DFT results

At the MEAM (force field) level, the Co-Pd compound Co₂Pd (space group P3̄m1, #164) (-3% biaxial strain in the (0001) plane) shows a V/N of 12.0 Å³ per atom.
At the GGA-PBEsol level, the Ti-Ni-Al compound TiNiAl₂ (space group Pmc2₁, #26) (+3% biaxial strain in the (100) plane) shows a mean density of states in a window of roughly ±0.2 eV centred on E_F of 0.821 states/eV per atom, an energy difference ΔE with respect to the unstrained lattice of 15.21 meV per atom and an average in-plane normal stress (+ tensile, − compressive) of 5.860 GPa.
According to GFN1-xTB (tight binding), SnSi5C6 (space group P3m1) has a second-order elastic constant C13 of 82.63 GPa, a second-order elastic constant C33 of 424.7 GPa and a second-order elastic constant C44 of 96.80 GPa.
At the rev-vdW-DF2 level, GeBiGaTe4 (space group R3m) (+2% biaxial strain in the (0001) plane) shows a calculated band-gap energy of 0.00 eV.
According to MACE-MPA-0 (machine-learned potential), the tungsten aluminum carbide W₃AlC₂ (space group P6₃/mmc, #194) (+2.25% biaxial strain in the (0001) plane, other dimensions held) has an energy difference ΔE with respect to the unstrained lattice of 20.06 meV per atom and an average in-plane normal stress (+ tensile, − compressive) of 10.89 GPa.
According to PBE+D3(BJ), alpha-tin monoxide (space group P4/nmm, #129) (-2.25% biaxial strain in the (001) plane) (remark: without LO-TO splitting) has an ω_max(Γ) of 488 cm^-1.
At the HSE06+D3(BJ) level, a 2D sheet of ordered Ge₀.₅Sn₀.₅I₂ (+1.5% biaxial strain in its plane) shows an E_vac − E_VBM of 6.41 eV.
When MgZn2O3 (alloy, P63mc) is measured, the band gap is 3.99 eV (film, optical transmission). According to r2SCAN+D3(BJ), MgZn2O3 (space group P3m1) has a calculated band-gap energy of 1.83 eV.
At the GW (G0W0 from PBE) level, ordered AlP₀.₅As₀.₅ (space group P4̄m2, #115) shows a calculated band-gap energy of 1.90 eV.
At the GGA-PBEsol level, the tantalum nickel silicide TaNiSi (space group F4̄3m, #216) (remark: without LO-TO splitting) shows an ω_max(Γ) of 310 cm^-1.
According to SevenNet-l3i5 (machine-learned potential), BaSrRu2O6 (space group Amm2) (+0.5% biaxial strain in the (010) plane) has an energy difference ΔE with respect to the unstrained lattice of 0.568 meV per atom and an average in-plane normal stress (+ tensile, − compressive) of 1.376 GPa.
According to rev-vdW-DF2, the bismuth cobalt nickel oxide Bi₂CoNiO₆ (space group P4mm, #99) (+1% uniaxial strain along [001]) has a strain averaged over the two transverse directions of -0.210 %.